We ran DFT (PBE) on Mn2SSe (P-6m2) (+2% uniaxial strain along [1-100]) and found that its largest on-site spin moment is 3.622 μB.
When BCa2Cr2O7 (P-421m, tetragonal) is calculated with r2SCAN meta-GGA, the largest on-site spin moment is 2.430 μB.
When HgMnSe2 (Cm, monoclinic) ([001] axis strained by +3%, remaining dimensions unchanged) is calculated with DFT (PBE), the largest on-site spin moment is 4.149 μB, the strain energy E_s is 5.130 meV/atom and the tension-positive uniaxial stress is 1.972 GPa.
We ran PBEsol+U on BaCoOS (Cmcm, orthorhombic) and found that its largest on-site spin moment is 2.616 μB. In experiments on it, the ordered moment is 3.017 μB (orthorhombic, BaZnSO type, single crystal, for Co, 100 K, neutron Laue diffraction refinement).
When CaMnO6SrTi (Pmmm, orthorhombic) (+1.5% (001) biaxial strain) is calculated with r2SCAN meta-GGA, the largest on-site spin moment is 2.713 μB.
When Gd2Co2Pb (P4/mbm) is calculated with PBE+U, the largest on-site spin moment is 7.000 μB.
We ran DFT (PBEsol) on a sheet of VSeTe (+0.5% biaxial strain in its plane) and found that its largest on-site spin moment is 1.017 μB.
We ran r2SCAN meta-GGA on Ba2O6RuTi (P4/mmm, tetragonal) (under 6 GPa) (remark: doubtful) and found that its largest on-site spin moment is 1.407 μB.
We ran DFT (PBE) on MnO2Yb (R-3m, rhombohedral) (remark: not the ground state; 4f moments left out) and found that its largest on-site spin moment is 4.437 μB.
When Mn4O9Sr (Pmmn, orthorhombic) is calculated with r2SCAN meta-GGA, the largest on-site spin moment is 2.950 μB.
We ran r2SCAN meta-GGA on Fe9Mg2O16Zn (C222, orthorhombic) and found that its largest on-site spin moment is 4.100 μB.
We ran DFT (PBE) on antifluorite Br6K2Re (Fm-3m, cubic) (under biaxial strain of +2.4% in the (001) plane, other dimensions fixed) (remark: not the ground state) and found that its largest on-site spin moment is 2.356 μB, its strain energy E_s is 2.339 meV/atom and its mean in-plane normal stress in the tension-positive convention is 0.489 GPa.
We ran PBE+D2 on Cl2Co (C2/m, monoclinic) (constrained to the FeCl2 lattice) and found that its largest on-site spin moment is 2.474 μB. Measurements on unstrained Cl2Co (rhombohedral, R-3m) find an ordered moment of 3.1 μB (for Co, neutron diffraction).
When Bi4GdLa3Pt4 (P-43m, cubic) (ε_[001] = +1.5%, uniaxial) is calculated with r2SCAN meta-GGA, the largest on-site spin moment is 7.055 μB.
When Co4ScSi2 (P42/mnm, tetragonal) is calculated with DFT (PBE), the largest on-site spin moment is 0.250 μB.
When Ba2Ge2MnO7 (P-421m, tetragonal) is calculated with PBE+U, the largest on-site spin moment is 4.580 μB.